Q: What does PET-MAD-S 1.6 (machine-learned potential) give for Sc2Ru4GaIn (P4/mmm)?
A: The atomic volume is 16 Å^3/atom.

Task: estimate the PET-MAD-S 1.6 (machine-learned potential) result for NaSrRhF6 (P312).
Answer: atomic volume 15 Å^3/atom

Q: What does rVV10 give for MnPt2Al (Cmmm) (+3% biaxial strain in the (010) plane) (remark: not the ground state)?
A: The atomic volume is 15 Å^3/atom.

Task: estimate the MACE-MPA-0 (machine-learned potential) result for rhombohedral FeCeO<sub>3</sub> (R-3c).
Answer: atomic volume 13 Å^3/atom

Task: estimate the PBEsol result for BaCaGeS4 (P21/m) (uniaxial [100] strain of -1%).
Answer: atomic volume 25 Å^3/atom

Task: estimate the HSE06 result for LuAuP2 (P4/nmm).
Answer: atomic volume 18 Å^3/atom

Q: What does PET-OMat-S (machine-learned potential) give for cubic Sr<sub>4</sub>Te<sub>3</sub>S (Pm-3m)?
A: The atomic volume is 36 Å^3/atom.

Task: estimate the GFN1-xTB (tight binding) result for rhombohedral Sn<sub>2</sub>SiGe<sub>2</sub> (R3m) (+2.4% biaxial strain in the (0001) plane).
Answer: atomic volume 28 Å^3/atom

Q: What does PET-OMat-S (machine-learned potential) give for tetragonal GaSe (I4/mmm)?
A: The atomic volume is 21 Å^3/atom.
In the lab, GaSe (P63/mmc) shows a volume of 24.13 Å³/atom (diffraction).

Task: estimate the LDA result for tetragonal Ga<sub>3</sub>Co<sub>2</sub>Ni (P4/mmm).
Answer: atomic volume 11 Å^3/atom

Task: estimate the PBEsol result for trigonal YLaSiN<sub>2</sub>O<sub>2</sub> (P3m1).
Answer: atomic volume 16 Å^3/atom

Task: estimate the PBEsol result for orthorhombic FeNb<sub>2</sub>Ta<sub>3</sub> (Cmmm) (spins alternating (010) planes).
Answer: atomic volume 16 Å^3/atom